## L10 FePt in P4/mmm
optB88-vdW results
remark: without LO-TO splitting
highest-frequency Γ mode without LO–TO splitting: 226 1/cm

## InGa$_{3}$O$_{6}$ in R-3, rhombohedral, R-3 order with 12% unlike pairs
GFN1-xTB (tight binding) results
V/N: 11.1 Å3/atom

## Ga4TeSeS2, 2D slab
LDA results
direction-averaged hole mass m$_{h}$ (harmonic mean): 0.193 m0

## CoAuSn8 in C222
PW91 results
density of states within about 0.2 eV of the Fermi energy: 0.432 states/eV per atom

## CdSnO$_{2}$ in P4mm, tetragonal, on the lattice of MgSnO2
HSE06@PBE results
calculated band gap: 1.00 eV

## YInN$_{2}$ in P4/mmm, tetragonal
LDA results
minimum optical phonon frequency ω$_{min}$ at the Γ point (imaginary modes negative): 120.7 1/cm

## rutile TiO2 in P42/mnm, +0.75% biaxial strain in the (001) plane
GFN1-xTB (tight binding) results
strain energy per atom: 0.733 meV per atom
avg. in-plane stress (+ = tension): 1.686 GPa

## zinc blende gallium nitride, +1.6% uniaxial strain along [001]
PET-OMAD-S (machine-learned potential) results
V/N: 11.4 Å3/atom
observed: unstrained GaN (P63mc): volume = 11.52 Å³/atom (diffraction)

## Hf2Zr5N7 in C2/m, +2.4% biaxial strain in the (010) plane
PBEsol results
density of states within about 0.4 eV of the Fermi energy: 0.317 states/eV per atom
strain energy per atom: 20.20 meV per atom
avg. in-plane stress (+ = tension): 11.44 GPa

## Sc2O3 in R-3c, +1% uniaxial strain along [0001]
PBEsol results
average strain perpendicular to the loading direction: -0.252 %

## alpha-sodium carbonate, +4.5% biaxial strain in the (0001) plane
PBE results
calculated lowest direct bandgap: 3.158 eV

## Cu$_{2}$NiSe$_{3}$ in P-6m2, hexagonal, at 4.5 GPa
PBE results
remark: doubtful
net magnetic moment μ: 0.09 μB/atom

## RuNi$_{3}$Si$_{4}$ in Pm, monoclinic
MACE-MPA-0 (machine-learned potential) results
V/N: 12.6 Å3/atom

## SnGe3 in P3m1
PET-OMAD-S (machine-learned potential) results
V/N: 25.7 Å3/atom

## NbMoRu$_{6}$ in P-6m2, hexagonal
MACE-MPA-0 (machine-learned potential) results
remark: without LO-TO splitting
highest-frequency Γ mode without LO–TO splitting: 196 1/cm

## lithium gallium selenide in P-4m2, tetragonal, Pm order with 67% unlike pairs
PBEsol results
V/N: 23.0 Å3/atom
observed: LiGaSe2 (Pna21): volume = 22.98 Å³/atom (diffraction)